Simulation summary

NaSnP (space group P63mc) | r²SCAN (remark: without LO-TO splitting) | top zone-centre optical mode 325 cm⁻¹
HgCdO2 (space group C2/m) | r2SCAN+D4 (remark: without LO-TO splitting) | top zone-centre optical mode 624 cm⁻¹
rhombohedral SbI3 (space group R-3, no. 148) | r2SCAN+rVV10 (remark: without LO-TO splitting) | top zone-centre optical mode 165 cm⁻¹; vs experiment: highest zone-centre phonon 177 cm⁻¹ (powder, Au mode, dispersed in Nujol, infrared absorption)
K2Al2Sb2O7 (space group P-3m1) | r²SCAN (remark: without LO-TO splitting) | top zone-centre optical mode 1001 cm⁻¹
NaPbSCl (space group P4/mmm) | r²SCAN (remark: without LO-TO splitting) | top zone-centre optical mode 144 cm⁻¹
wurtzite LiF | r²SCAN (remark: without LO-TO splitting) | top zone-centre optical mode 547 cm⁻¹; vs experiment: LiF (Fm-3m): highest zone-centre phonon 305.2 cm⁻¹
Li3AlSb2 (space group Ibam) | r2SCAN+rVV10 (remark: without LO-TO splitting) | top zone-centre optical mode 410 cm⁻¹
orthorhombic Sr2Si | r2SCAN+rVV10 (remark: without LO-TO splitting) | top zone-centre optical mode 239 cm⁻¹
Na3ScB2O6 (space group P2_1/c, no. 14) | r²SCAN (remark: without LO-TO splitting) | top zone-centre optical mode 1396 cm⁻¹
alpha-NaFeO2-type HfSrN2 | r²SCAN (remark: without LO-TO splitting) | top zone-centre optical mode 615 cm⁻¹
AgNd3SiSe7 (space group P6_3, no. 173) | r2SCAN+rVV10 (remark: without LO-TO splitting) | top zone-centre optical mode 448 cm⁻¹
Li2Si2O5 (space group Ccc2, no. 37) | r2SCAN+rVV10 (remark: without LO-TO splitting) | top zone-centre optical mode 1179 cm⁻¹
BeCN2 (space group I-4m2, no. 119) | r²SCAN (remark: without LO-TO splitting) | top zone-centre optical mode 2151 cm⁻¹
β-ZnC2O4 | r2SCAN+D4 (remark: without LO-TO splitting) | top zone-centre optical mode 1638 cm⁻¹
half-Heusler BiMgLi | r2SCAN+rVV10 (remark: without LO-TO splitting) | top zone-centre optical mode 267 cm⁻¹
Ca2PdTiO6 (space group P21/m) | r²SCAN (remark: without LO-TO splitting) | top zone-centre optical mode 764 cm⁻¹